Calculated properties

Al2GaBN4 (space group Pm) by DFT (PBEsol) => lattice constant a 4.858 Å, b-axis lattice constant 2.998 Å, length of lattice vector c 5.212 Å, ρ 4.167 g/cc, mean nearest-neighbor separation 1.737 Å, β angle of the conventional unit cell 90.19 deg
antiperovskite CdNi3N by DFT (PBE) => lattice constant a 3.861 Å, ρ 8.728 g/cc, mean nearest-neighbor separation 2.090 Å [lab value: a = 3.852 Å (powder)]